Simulation summary

We ran PBEsol on In2Al2PBi3 in Pmm2, No. 25 (+2.4% biaxial strain in the (010) plane, other dimensions held) and found that its calculated VBM–CBM gap is 0.00 eV. When a two-dimensional structure of AsSbSeTe2 is calculated with PBEsol, the heat of formation is -0.09 eV per atom. When NiCo2RuSi8 in Cmmm, No. 65 is calculated with r²SCAN, the N(E) within ~0.4 eV of E_F is 0.304 states/eV per atom. When SnMgNa2 in P63/mmc, No. 194 is calculated with PBE+D3(BJ) (remark: doubtful: the cell isn't fully relaxed), the heat of formation is -0.22 eV per atom. When Pt2IrCr9Sc2 in Cmcm, No. 63 is calculated with PBE, the cell parameter a is 12.49 angstrom, the b-axis length is 7.717 angstrom and the c is 8.365 angstrom. We ran PBE on Al2InN3 in Cm, No. 8 (-1.2% biaxial strain in the (010) plane) and found that its volume per atom is 12.1 Å³ per atom. We ran GW (G0W0@PBEsol) on InScAl2N4 in P2/m, No. 10 and found that its calculated E_g (direct) is 3.203 eV. We ran PBE on titanium orthosilicate in C2, No. 5 and found that its cell parameter a is 9.234 angstrom, its b-axis length is 5.297 angstrom, its c is 9.293 angstrom, its ρ is 2.045 g/cc, its mean nearest-neighbour (NN) spacing is 1.705 angstrom and its cell angle beta (conventional cell) is 91.01 degrees. We ran PBEsol on Al2Ti4CN in P-3m1, No. 164 (-3.6% biaxial strain in the (10-10) plane, other dimensions held) and found that its mean nearest-neighbour (NN) spacing is 2.207 angstrom, its minimum first-shell distance around C is 2.042 angstrom and its longest C bond length in the first coordination shell is 2.069 angstrom. As measured, unstrained Ca3PbO (Pm-3m) has a volume of 22.77 Å³/atom (diffraction). We ran r²SCAN on antiperovskite Ca3PbO in Pm-3m (+1% uniaxial strain along [110]) and found that its volume per atom is 22.9 Å³ per atom. We ran PBEsol on In2YN3 in Immm, No. 71 and found that its calculated E_g (direct) is 0.428 eV. When WTi in Cmmm, No. 65 (+1.2% uniaxial strain along [001]) is calculated with PBE, the calculated VBM–CBM gap is 0.00 eV. When PtCo3GeSi3 in Pm (+2.4% biaxial strain in the (001) plane) is calculated with PBE, the N(E_F) is 0.409 states/eV per atom, the total energy per atom referenced to zero strain is 13.20 meV atom⁻¹ and the direction-averaged in-plane stress σ_ip (positive for tension) is 6.385 GPa. We ran LDA on Pb3ZrHf2O9 in Cmmm (remark: doubtful) and found that its hole effective mass (harmonic mean over directions) is 0.506 m₀. When PbCaTi2O6 in P4/mmm is calculated with PBE, the cell parameter a is 3.923 angstrom, the c is 7.859 angstrom, the ρ is 6.026 g/cc, the mean nearest-neighbour (NN) spacing is 2.111 angstrom, the minimum first-shell distance around O is 1.922 angstrom and the longest O bond length in the first coordination shell is 2.008 angstrom. When L12 Rh3Ta is calculated with LDA, the calculated VBM–CBM gap is 0.00 eV. We ran CHGNet 0.3.0 (machine-learned potential) on hexavanadium tridecaoxide in C2/m, No. 12 (-1.5% biaxial strain in the (001) plane, other dimensions held) and found that its total energy per atom referenced to zero strain is 5.470 meV atom⁻¹ and its direction-averaged in-plane stress σ_ip (positive for tension) is -4.917 GPa. Experimentally, unstrained C (diamond, Fd-3m) has a band gap of 5.5 eV (bulk). When C in Fd-3m (+2% biaxial strain in the (001) plane, other dimensions held) is calculated with GFN1-xTB (tight binding), the calculated VBM–CBM gap is 5.47 eV. Experiment gives CdSnO3 (Pnma) an optical gap of 3.0 eV (at an unstated temperature). We ran HSE06@PBE on cadmium metastannate in C2/m, No. 12 and found that its calculated E_g (direct) is 2.107 eV. When Mn5MgS3Se3 in P3m1, No. 156 (+3% biaxial strain in the (10-10) plane, other dimensions held) is calculated with PBE, the mean nearest-neighbour (NN) spacing is 2.526 angstrom, the minimum first-shell distance around Mn is 2.460 angstrom and the longest Mn bond length in the first coordination shell is 2.643 angstrom. When Sn4ZrS10 in P-3m1, No. 164 (+1.6% biaxial strain in the (0001) plane, other dimensions held) is calculated with HSE06@PBE, the calculated VBM–CBM gap is 1.89 eV. Experiment gives BaTiO3 (P4mm) a formation enthalpy of -1659.8 kJ/mol (298 K). When cubic perovskite barium metatitanate is calculated with WC, the heat of formation is -3.19 eV per atom. In the lab, unstrained Mn2O3 (Ia-3) shows a volume of 10.45 Å³/atom (diffraction). When manganic oxide in Ia-3, No. 206 (+1.5% uniaxial strain along [001]) is calculated with MACE-MPA-0 (machine-learned potential), the volume per atom is 11.2 Å³ per atom. When NbRu3O8 in Cmmm (-3% uniaxial strain along [100]) is calculated with GFN1-xTB (tight binding) (remark: doubtful: it relaxed to a cell whose proportions differ from the given one's by over 8%), the volume per atom is 10.5 Å³ per atom.